DFT results

Calculations on MnGeP2 in I-42d with HSE06 yield a calculated band gap E_g of 1.83 eV.
With r²SCAN, from the optical spectrum, we obtain for YMgAu2 in Fm-3m a Drude plasma energy ħω_p of 6.66 eV.
With r²SCAN+rVV10, we obtain for AsK2P2 in Fmmm, No. 69 a calculated Kane energy parameter of the lowest vertical band-to-band transition of 0.03 eV.
Calculations on HNa3O in R3c, No. 161 with rev-vdW-DF2 yield a ρ of 1.79 g/cm^3 and a decomposition energy ΔE_d (compound minus competing phases) of 38 meV atom⁻¹.
With r2SCAN, we obtain for TaNb2Ge in P42/mmc an E_form of -0.29 eV atom⁻¹.
With r²SCAN+U, we obtain for Ca2CoTaO6 in R-3 (element: Co) a principal EFG component V_zz at Co of -0.46 10²¹ V/m², a cobalt quadrupole asymmetry parameter of 0.00, a quadrupolar coupling constant (C_Q) of ⁵⁹Co of 4.64 MHz and a highest ⁵⁹Co nuclear quadrupole resonance (NQR) frequency of 0.99 MHz.
Calculations on pilsenite (Bi4Te3) with HSE06 with spin-orbit coupling yield a HSE06 band gap including spin–orbit coupling of 0.00 eV.
With r²SCAN+rVV10, we obtain for Be(N3)Cl in P2/c a magnetic moment per atom of 0.00 μB per atom.
With PBEsol, Reuss's bound at 300 K, we obtain for OOsPTb in P4/nmm, No. 129 a PBEsol Reuss bulk modulus K_R at 300 K of 119 GPa.
With r²SCAN+D4, we obtain for BiAl2Te2 (bismuth aluminum telluride) in P-3m1, No. 164 a magnetic moment per atom of 0.00 μB per atom.
With PBE, we obtain for La2Ir3Al intermetallic in R-3m, No. 166 an atomic volume of 19.4 A^3/atom.
Calculations on Sc2Rh6C (scandium rhodium carbide) in Fm-3m, No. 225 with r²SCAN, from the optical spectrum yield a Drude plasma energy ħω_p of 5.18 eV.
Calculations on BrCaI in P2_1/c, No. 14 with r²SCAN+rVV10 yield a calculated minimum direct band gap of 4.17 eV.
Calculations on RuB (ruthenium boride) in P-6m2, No. 187 with PBEsol yield a phonon-limited electrical resistivity at 300 K in the lowest-resistivity direction of 4.76 micro-ohm cm, a ratio of the largest to the smallest principal resistivity of 3.65 and a 300 K nanowire resistivity for a square cross section 8 nm on a side of 10.8 micro-ohm cm.
With r2SCAN, we obtain for γ-Ge3N4 a m_e* of 0.42 m_e.
With r2SCAN, we obtain for CaPtSn intermetallic in Pnma, No. 62 a ρ of 8.76 g/cm^3, a decomposition energy ΔE_d (compound minus competing phases) of -89 meV atom⁻¹, an atomization energy per atom of 4.66 eV atom⁻¹ and an electronic DOS g(E_F) of 0.37 per eV per atom.
With HSE06, we obtain for Cl3GeMgP in Pm, No. 6 a calculated minimum direct band gap of 3.20 eV.
Calculations on YNb3O6 (yttrium niobium oxide) in P-62m, No. 189 with HSE06 yield a calculated band gap E_g of 1.93 eV.
With r2SCAN, we obtain for LiCuBeSe2 (lithium copper beryllium selenide) in P-4m2, No. 115 a magnetic moment per atom of 0.00 μB per atom.
Calculations on Cs2O2 (cesium oxide) in Immm, No. 71 with HSE06 yield a calculated band gap E_g of 3.04 eV.
Calculations on monazite-type O4PbSe with r²SCAN+rVV10 yield an E_form of -1.09 eV atom⁻¹. In the lab, O4PbSe (P21/c) shows a formation enthalpy of -609.2 kJ/mol, or -1.052 eV/atom (298 K).
With r²SCAN+rVV10, we obtain for Ba4(O2)Br6 in P63mc an average sound velocity v_m of 1.67 km/s, a longitudinal sound velocity along the fastest direction of 3.31 km/s, a speed of the slowest acoustic mode in its slowest direction of 1.33 km/s, a polycrystalline acoustic impedance of 14.3 MRayl and a minimum lattice thermal conductivity at 300 K (Cahill model) of 0.33 W/m-K.
With r2SCAN, we obtain for Na2O5PSb in P4/nmm, No. 129 a ρ of 3.63 g/cm^3 and an atomization energy per atom of 4.56 eV atom⁻¹.
With r2SCAN, we obtain for ITeZr in P3m1, No. 156 an RMS Fermi velocity v_F,rms of 4.69 10⁵ m/s and an average in-plane plasma frequency (r2SCAN) of 4.27 eV.
With r2SCAN, we obtain for Na3TbCl6 (sodium terbium chloride) in R3, No. 146 an ion-clamped dielectric constant of 2.56, a lowest zone-centre optical mode frequency of 77 cm⁻¹, a maximum zone-center phonon frequency with LO-TO splitting of 280 cm⁻¹ and a mean polar phonon frequency of 136 cm⁻¹.
With PBEsol, we obtain for YPt2 in Cmcm a phonon-limited electrical resistivity at 300 K in the lowest-resistivity direction of 9.28 micro-ohm cm, a ratio of the largest to the smallest principal resistivity of 1.81, a Ziman resistivity ρ_e-ph at T = 77 K of 2.41 micro-ohm cm, a phonon-limited TCR at 300 K of 0.35 % per K, a Drude relaxation time at 300 K of 15.9 fs and a DFT-PBEsol intraband plasma frequency of 5.11 eV.
Calculations on rhombohedral Br3CsGe with PBE with spin-orbit coupling yield a Rashba parameter at the conduction band minimum (PBE) of 0.06 eV Å, a uniaxial fraction of the spin texture at the conduction band minimum in PBE of 50 % and a valence-band valley splitting (PBE) of 0.000 meV.
With r2SCAN, we obtain for AlBMo MAB phase a shear modulus μ of 154.5 GPa and an elastic modulus of 377 GPa. As measured, it has a shear modulus of 151.2 GPa (layered orthorhombic AlBMo, ceramic, 300 K, resonant ultrasound spectroscopy) and a Young's modulus of 372.9 GPa (layered orthorhombic AlBMo, ceramic, 300 K, resonant ultrasound spectroscopy).
With PBEsol, we obtain for Pd2Pt in Immm an E_form of -0.02 eV atom⁻¹.
Calculations on Cs2NaInF6 in Fm-3m with HSE06 yield a static dielectric constant κ of 7.4.
With phonons at Γ and the response to a field (r²SCAN+rVV10), we obtain for Cl2CsI in R-3m, No. 166 (temperature: 300, bands: hse06, carriers: holes, doping: 19) a relative permittivity ε_r (static, AMSET input) of 7.0 and an effective polar optical phonon energy ħω_po of 15 meV.
Calculations on Co2Ga3 intermetallic in P-3m1, No. 164 with r2SCAN yield an E_form of -0.16 eV atom⁻¹.